WC gives a (010) film of YScInN3 (around 7 Å in thickness, indices relative to the ordered structure's axes) an electron affinity of 2.68 eV.
DFT-LDA gives a Ge2N2O(010) slab (Cmc21, orthorhombic) (d_slab = 5.8 Å) an electron affinity of 5.27 eV.
GGA-PBEsol predicts that an ordered Sn0.25Si0.75(100) slab (Pmma, orthorhombic) (H-passivated thin film, t = 4.0 Å) has an electron affinity of 3.22 eV.
DFT-LDA gives an Y2O2Te(100) slab (I4/mmm, tetragonal) (d_slab = 3.9 Å) an electron affinity of 3.52 eV.
GGA-PBEsol predicts that a (110) film of BP (~10 Å thick, outermost P replaced by N) has an electron affinity of 4.26 eV.
GGA-PBEsol gives a wurtzite BeO(10-10) slab (d_slab = 9.3 Å) an electron affinity of 1.39 eV. As measured, BeO (P63mc) has an electron affinity of 1.5 eV.
DFT-LDA gives an α-quartz GeO2(0001) slab (d_slab = 5.8 Å) an electron affinity of 6.33 eV.
HSE06@PBE predicts that the (010) surface of YIn2GaN4 (Cm) (5.4 Å film) has an electron affinity of 3.72 eV.
GGA-PBEsol predicts that a Sr2CN2Cl2(010) slab (C2/m, monoclinic) (d_slab = 8.5 Å) has an electron affinity of 1.61 eV.
HSE predicts that a sheet of ZrSSe has an electron affinity of 5.04 eV.
DFT-LDA predicts that a chalcopyrite CuGaSe2(110) slab (I-42d, tetragonal) (d_slab = 7.9 Å) has an electron affinity of 4.25 eV. When CuGaSe2 (I-42d) is measured, the electron affinity is 4 eV.
GGA-PBEsol predicts that a NaCl-type NaBr(001) slab (d_slab = 11.8 Å) has an electron affinity of 2.19 eV. As measured, NaBr (Fm-3m) has an electron affinity of 0.4 eV (experimental parameter quoted from the review by Poole et al.).
GGA-PBE gives the (11-20) surface of Mg2SSe (R3m) (4.1 Å film) an electron affinity of 3.26 eV.
rSCAN predicts that a Te5Se(100) slab (P2, monoclinic) (d_slab = 11.6 Å) has an electron affinity of 4.82 eV.
HSE06@PBE gives a CsSrBr3(100) slab (Pnma, orthorhombic) (d_slab = 8.4 Å) an electron affinity of 2.04 eV.
PBE+rVV10L predicts that a sheet of Ga2TeSe (R3m) (1 layer) (remark: doubtful) has an electron affinity of 3.88 eV.